At the a learned potential, on slabs that it relaxed and DFT didn't level, trigonal Pd$_{2}$CeLiAs$_{2}$ (#164) (face: (0 0 1)) shows a mean surface energy of the equilibrium shape, from slabs that a learned potential relaxed and DFT didn't of 1.09 J/m², a share of the equilibrium shape on its main form of face, from slabs that a learned potential relaxed and DFT didn't of 39 %, a flatness of the equilibrium shape, from slabs that a learned potential relaxed and DFT didn't of 1.29, an elongation of the equilibrium shape, from slabs that a learned potential relaxed and DFT didn't of 1, a sphericity of the equilibrium shape, from slabs that a learned potential relaxed and DFT didn't of 0.92 and a share of the equilibrium shape on {001}, from slabs that a learned potential relaxed and DFT didn't of 7.7 %.
According to r2SCAN+rVV10, triclinic MnB$_{12}$S$_{11}$O$_{54}$ (#1) has a volume of 10.5 Å³ per atom.
At the DFT-r2SCAN level, orthorhombic AlCdAsSe (#29) shows a bulk modulus of 61 GPa.
According to DFT-r2SCAN, orthorhombic Rh$_{5}$VTi$_{2}$ (#55) (remark: the magnetic order is undecided) has a net moment of 0.01 μB per atom.
According to r2SCAN+rVV10, orthorhombic Ho$_{2}$TeSe$_{2}$ (#71) has a density of 6.62 g/cm³ and an energy above competing phases of 14 meV/atom.
According to DFT-HSE06, triclinic Mo$_{2}$KSbO$_{8}$ (#2) has a calculated band gap of 3.41 eV.
According to DFT-HSE06, Ba6YCr(BO3)6 (R-3) has a volume of 13.8 Å³ per atom.
At the a hybrid's calculation of manganese's light (HSE06 ΔSCF on r2SCAN+U's structure, scaled to measurement) level, triclinic Ti$_{3}$ZrCa$_{4}$Si$_{4}$O$_{20}$ (#2) shows an energy of Mn²⁺'s emission of 1.937 eV.
At the DFT-HSE06 level, hexagonal InTiZrN (#186) shows a calculated band gap of 0.00 eV.
According to DFT-r2SCAN, orthorhombic Zn$_{2}$BaP$_{2}$ (#62) has a density of 5.17 g/cm³, an energy above competing phases of -119 meV/atom and a cohesive energy of 3.19 eV/atom.
At the DFT-HSE06 level, tetragonal MgLa$_{2}$BaO$_{5}$ (#140) shows a calculated band gap of 4.96 eV.
According to DFT-r2SCAN, the (10-10) surface of LaScNiP2 (P63mc) (no spin) has a surface energy of 1.39 J/m².